LDA gives InGaAsSb (R3m) a lattice constant a of 4.262 Å, a lattice constant c of 21.13 Å, a density of 5.714 g/cm³, a mean distance to the nearest neighbour of 2.581 Å and a shortest distance between two atoms of 2.554 Å.

r2SCAN predicts that 3R-AgGaO₂ has a lattice constant a of 2.991 Å, a lattice constant c of 18.63 Å, a density of 7.232 g/cm³, a mean distance to the nearest neighbour of 2.024 Å and a shortest distance between two atoms of 1.998 Å. In experiments on AgGaO2 (R-3m), a = 2.989, c = 18.523 Å (3-layer polytype, powder XRD).

PBEsol predicts that Pd2GeSi (Pmn21) has a lattice constant a of 3.474 Å, a lattice constant b of 5.689 Å, a lattice constant c of 6.156 Å, a density of 8.559 g/cm³, a mean distance to the nearest neighbour of 2.462 Å and a shortest distance between two atoms of 2.425 Å.

PBEsol predicts that Na₂PbO₂ (P2₁2₁2₁) has a lattice constant a of 5.030 Å, a lattice constant b of 6.752 Å, a lattice constant c of 9.823 Å, a density of 5.677 g/cm³, a mean distance to the nearest neighbour of 2.219 Å and a shortest distance between two atoms of 2.149 Å.

PBEsol gives C incorporated on the N sublattice (next to 3 Mo and 3 Nb) in TiNb₂MoN₄ (P3̄m1) (6.25% C-doped) a lattice constant a of 2.906 Å, a lattice constant c of 11.18 Å, a mean distance from the doped site to its 6 nearest neighbours of 2.174 Å and a change in volume per atom of 0.415 %.

rev-vdW-DF2 gives BN (P6̄m2) a lattice constant a of 2.511 Å and a lattice constant c of 6.477 Å. In experiments on BN (P-6m2), a = 2.504, c = 6.674 Å (α-BN, graphite type).

PBE predicts that Sb incorporated on the Sn sublattice in CdSnF₆ (R3̄) (1-in-4 replacement) has a lattice constant a of 5.614 Å, a lattice constant c of 14.82 Å, a mean distance from the doped site to its 6 nearest neighbours of 2.037 Å and a change in volume per atom of 2.202 %.

PBEsol gives NiSc (P4/mmm) (under +3% of biaxial strain in the (001) plane) a lattice constant a of 3.218 Å.

r2SCAN predicts that Sb incorporated on the P sublattice in Nb₄As₃P (Cm) (1-in-6 replacement) has a lattice constant a of 12.22 Å, a lattice constant b of 3.449 Å, a lattice constant c of 6.885 Å, a mean distance from the doped site to its 6 nearest neighbours of 2.704 Å and a change in volume per atom of 1.336 %.

PBEsol predicts that TaNbN₂ (P6̄m2) has a lattice constant a of 2.952 Å and a lattice constant c of 5.536 Å.

PBE predicts that Mn incorporated on the Co sublattice in C15 TaCo₂ (Fd3̄m) (1-in-16 replacement) has a lattice constant a of 6.733 Å, a mean distance from the doped site to its 6 nearest neighbours of 2.366 Å and a change in volume per atom of 0.512 %.

rVV10 predicts that Hf incorporated on the Pa sublattice in PaCl₅ (C2/c) (16.7% Hf-doped) has a lattice constant a of 7.751 Å, a lattice constant b of 11.15 Å, a lattice constant c of 8.428 Å, a mean distance from the doped site to its 7 nearest neighbours of 2.558 Å and a change in volume per atom of -1.918 %.